## Cs3 Cu1 F5 (P4/mbm, No. 127), uniaxial strain ∥ [110]: +1.5%
PBEsol+U results
largest single-site spin moment (m_max): 0.709 Bohr magnetons

## LiLa2RuO6 (P21/c), -0.75% biaxial strain in the (100) plane
PBE results
remark: not the ground state
largest single-site spin moment (m_max): 1.905 Bohr magnetons
total energy per atom referenced to zero strain: 0.979 meV per atom
avg. in-plane stress (+ = tension): -1.389 GPa
measured: unstrained LiLa2RuO6 (P21/c): ordered moment 2.2 μB (for Ru, give or take 0.2, by neutron diffraction)

## RbNiP3O9 (R3)
optB86b-vdW+U results
largest single-site spin moment (m_max): 1.823 Bohr magnetons

## NbV3In2B (Fd-3m)
PBE results
largest single-site spin moment (m_max): 0.000 Bohr magnetons

## As1 Mn2 Na2 Sb1 (P4mm, No. 99), uniaxial strain ∥ [110]: +1.2%
PBEsol results
largest single-site spin moment (m_max): 3.462 Bohr magnetons
total energy per atom referenced to zero strain: 0.539 meV per atom
longitudinal stress in uniaxial tension (+) or compression (−): 0.745 GPa

## Co3 Mn4 O12 Y1 (Im-3, No. 204)
PBE+U results
largest single-site spin moment (m_max): 3.620 Bohr magnetons

## Fe2 Ni1 O8 V3 (Cm, No. 8)
r2SCAN results
largest single-site spin moment (m_max): 3.910 Bohr magnetons

## Cs2 F6 K1 Ni1 (Fm-3m, No. 225)
r2SCAN results
largest single-site spin moment (m_max): 2.210 Bohr magnetons

## Cl1 Fe1 O3 Sr2 (P4/nmm, No. 129)
PBEsol results
largest single-site spin moment (m_max): 3.495 Bohr magnetons
measured: ordered moment 3.929 μB (for Fe, 4 K, neutron powder diffraction)

## Cs1 Mo2 O8 V1 (P-3m1, No. 164), 2 GPa
HSE03 results
largest single-site spin moment (m_max): 1.685 Bohr magnetons

## Eu3 Ge4 Ir4 (I-43m, No. 217)
PBE+U results
largest single-site spin moment (m_max): 6.730 Bohr magnetons

## Fe1 P2 S6 V1 (C2, No. 5), under biaxial strain of +2% in the (001) plane, other dimensions fixed
r2SCAN+rVV10 results
largest single-site spin moment (m_max): 3.328 Bohr magnetons